Hf₂TaAl (P4/mmm, #123) | DFT-r2SCAN | mean Bader basin volume (Hf) 17.1 Å³ | mean Bader basin volume (Ta) 23.9 Å³ | mean Bader basin volume (Al) 18.9 Å³
LaCuAsP (I4/mmm, #139) | DFT-r2SCAN | quadrupole coupling size (Cu) 3.77 MHz | highest NQR line (Cu) 1.88 MHz | field gradient Vzz (As) -32.2 ×10²¹ V/m² | field gradient's asymmetry (As) 0.23 | quadrupole coupling size (As) 242 MHz | highest NQR line (As) 122 MHz
Pb3OSeS (P21/m) | r²SCAN+rVV10 | energy above hull 16 meV/atom | cohesive energy 3.84 eV/atom | density 8.36 g/cm³ | formation energy with spin-orbit coupling -0.744 eV/atom
Ba₅RhPd (C2/c, #15) | DFT-r2SCAN | plasma frequency 1.62 eV | rms Fermi velocity 2.64 ×10⁵ m/s | resistivity times mean free path 52.2 ×10⁻¹⁶ Ω m² | lowest plasma frequency 1.47 eV | highest plasma frequency 1.73 eV | resistivity times mean free path along best axis 46.2 ×10⁻¹⁶ Ω m²
olivine cobalt(III) phosphate | r²SCAN+U | shear modulus 56.2 GPa | Young's modulus 130 GPa | Poisson ratio 0.16 | density 3.82 g/cm³ | hydrostatic bulk modulus 59.9 GPa | universal anisotropy index 0.39
HfGa₂Al (I4/mmm, #139) | DFT-r2SCAN | states at the Fermi level 0.26 per eV per atom
KLiSn₂Cl₆ (P1, #1) | r²SCAN+rVV10 | nearest neighbours (Li–Cl) 2.47 Å | nearest neighbours (Sn–Cl) 2.54 Å | nearest neighbours (K–Cl) 3.06 Å
Ba2MgAs2 (Ibam) | r²SCAN+rVV10 | mean electron effective mass 0.39 electron masses
Y₂Rh₅AlB₂ (P4/mbm, #127) | DFT-r2SCAN | permittivity at 633 nm (ε1) 5.4 | permittivity at 633 nm (ε2) 18
Zr₃TlS (Cmcm, #63) | DFT-r2SCAN | electrons per atom (filled shells, Zr 4d) 3.1 | band centre from the Fermi level (filled shells, Zr 4d) -2.06 eV | electrons per atom (filled shells, Tl 6s) 1.3 | band centre from the Fermi level (filled shells, Tl 6s) -7.27 eV | electrons per atom (filled shells, Tl 6p) 2.5 | band centre from the Fermi level (filled shells, Tl 6p) -2.08 eV
half-Heusler YPdBi (F-43m) | DFT-r2SCAN | theoretical band gap 0.18 eV [measured: band gap 0.1 eV (4.6 K, scanning tunnelling spectroscopy)]
Mg₂NiPd₉ (P4/mmm, #123) | DFT-r2SCAN | site moments (Ni) 1.01 μB
EuRh6Si4 (P-6m2) | DFT-r2SCAN | plasma frequency 2.96 eV | rms Fermi velocity 2.87 ×10⁵ m/s | resistivity times mean free path 20.3 ×10⁻¹⁶ Ω m² | lowest plasma frequency 2.84 eV | highest plasma frequency 3.18 eV | resistivity times mean free path along best axis 18.7 ×10⁻¹⁶ Ω m²
BaIn₄ (P1̄, #2) | DFT-r2SCAN | states at the Fermi level per eV per atom of its element (Ba 5d) 0.23 | states at the Fermi level per eV per atom of its element (In 5s) 0.050 | states at the Fermi level per eV per atom of its element (In 5p) 0.24
CaYO(BO3) (Pnma) | DFT-r2SCAN | electrons per atom (filled shells, Y 4d) 1.2 | band centre from the valence band top (filled shells, Y 4d) -2.13 eV | electrons per atom (filled shells, B 2p) 1.0 | band centre from the valence band top (filled shells, B 2p) -4.14 eV | electrons per atom (filled shells, O 2p) 5.0 | band centre from the valence band top (filled shells, O 2p) -2.10 eV
Zr₃Rh₄Zn (R3̄m, #166) | DFT-r2SCAN | nearest neighbours (Zr–Rh) 2.70 Å | nearest neighbours (Rh–Zn) 2.82 Å